[DFT-PBE] NbMo (space group Cmmm), at 8 GPa: volume = 16 Å³/atom
[DFT-PBE] O3-type NaTiS2: volume = 18 Å³/atom; vs measured: volume 17.87 Å³/atom (diffraction)
[DFT-PBE] ordered V3Sn0.5Ge0.5 (space group Pm-3), -1.5% biaxial strain in the (001) plane: volume = 14 Å³/atom
[SevenNet-l3i5+D3(BJ) (machine-learned potential)] YTaO4 (space group P-4m2): volume = 11 Å³/atom; vs measured: YTaO4 (P2/c): volume 12.21 Å³/atom (diffraction)
[PET-OMAD-S+D3(BJ) (machine-learned potential)] anatase TiO2 (space group I41/amd): volume = 11 Å³/atom; vs measured: volume 11.36 Å³/atom (diffraction)
[PET-OMAD-S (machine-learned potential)] Sn4C3Ge (space group Amm2): volume = 19 Å³/atom
[BLYP] Zr2As3PS12 (space group Pm): volume = 31 Å³/atom
[DFT-PBEsol] TiMo3 (space group R-3m): volume = 15 Å³/atom
[PET-MAD-S 1.6 (machine-learned potential)] In4NPAs2 (space group P-42m), at 1 GPa: volume = 24 Å³/atom
[PET-OMAD-S (machine-learned potential)] InGa2SbBi2 (space group P3m1): volume = 33 Å³/atom
[r²SCAN+rVV10] GaBSb2 (space group P-6m2): volume = 28 Å³/atom
[DFT-PBE] FeRe2CSn (space group P4/mmm) (remark: not the ground state): volume = 14 Å³/atom
[PET-MAD-S 1.6 (machine-learned potential)] Cu6InBi (space group Pmm2), +3% biaxial strain in the (001) plane: volume = 15 Å³/atom
[DFT-PBE] PrNi3Ga2 (space group P-62m): volume = 16 Å³/atom
[MACE-MPA-0 (machine-learned potential)] HfNbTiO6 (space group Imm2): volume = 10 Å³/atom
[DFT-PBE] β-Ga2O3 (space group C2/m), +3% uniaxial strain along [010]: volume = 11 Å³/atom; vs measured: unstrained Ga2O3 (C2/m): volume 10.44 Å³/atom (273 K, diffraction)
[PET-OMat-S (machine-learned potential)] VTiTaC3 (space group I4mm), -1.6% biaxial strain in the (001) plane: volume = 10 Å³/atom
[MACE-MPA-0 (machine-learned potential)] Ag3Ni3Sn2 (space group P-4m2): volume = 16 Å³/atom
[DFT (LDA)] NaMgBO3 (space group C2/c): volume = 10 Å³/atom; vs measured: volume 10.02 Å³/atom (295 K, diffraction)
[DFT-PBE] Ti3VSi2Ge2 (space group Pmmm), at 4 GPa: volume = 15 Å³/atom
[DFT-PBE] Cd2AsCl (space group R-3m), at 2 GPa: volume = 24 Å³/atom
[DFT-r2SCAN] MgAl2O4 (space group I4/mmm): volume = 10 Å³/atom; vs measured: MgAl2O4 (Fd-3m): volume 9.87 Å³/atom (diffraction)
[GFN1-xTB (tight binding)] InGaAlP3 (space group Cm), at 2 GPa: volume = 22 Å³/atom
[PET-OMat-S (machine-learned potential)] MnNi2Cu (space group Cmmm) (remark: doubtful: it relaxed to a cell whose proportions differ from the given one's by over 8%): volume = 12 Å³/atom
[PET-OMat-S (machine-learned potential)] Li7VO6 (space group R3): volume = 9 Å³/atom
[DFT (LDA)] Ta2NbGe3 (space group P-3m1): volume = 17 Å³/atom
[CHGNet 0.3.0 (machine-learned potential)] orthorhombic perovskite CaRuO3, -1.6% uniaxial strain along [100]: volume = 12 Å³/atom; vs measured: unstrained CaRuO3 (Pnma): volume 11.29 Å³/atom (diffraction)
[DFT (LDA)] GeSi7 (space group R3m): volume = 20 Å³/atom
[DFT-PBEsol] Ta2ReRu (space group Fm-3m): volume = 16 Å³/atom
[PET-OMat-S (machine-learned potential)] cristobalite-like BPO4: volume = 11 Å³/atom; vs measured: volume 10.38 Å³/atom (diffraction)
[GFN1-xTB (tight binding)] In4Ga3As7 (space group R3m), R3m order with 14% unlike pairs: volume = 26 Å³/atom
[PET-OMat-S (machine-learned potential)] Mg4CdCoO6 (space group P-3m1): volume = 10 Å³/atom